Computed values

| Formula | Symmetry | Functional | Cell volume per atom [Å3/atom] | experiment |
|---|---|---|---|---|
| V6BC3 | C2/m | r2SCAN | 9.9 | - |
| AlSb | P42/mnm | PBEsol | 30.7 | AlSb (F-43m): volume = 28.86 Å³/atom (diffraction) |
| RhPt2 | I41/amd | PBEsol | 14.5 | - |
| TaVC2 | C2/m | PET-MAD-S 1.6 (machine-learned potential) | 10.1 | - |
| GaBaSbF | P4/nmm | r²SCAN+D3(BJ)-ATM+SOC | 24.5 | - |
| Al8Cu2Ag2Pt3Ni | Fmm2 | PET-OMat-S (machine-learned potential) | 14.9 | - |
| Sr2Ba5 | R-3m | PBEsol | 56.2 | - |
| SnCo7FeTa3 | R3m | PBEsol | 12.4 | - |
| Al4Ni3Pt | I4/mmm | PET-OMat-S (machine-learned potential) | 12.8 | - |
| Pb3BeS4 | P-43m | SCAN | 28.5 | - |
| CrLaS3 | Pnma | PBEsol | 18.9 | - |
| Bi4NiCo3Zr4 | P-43m | PBEsol | 19.4 | - |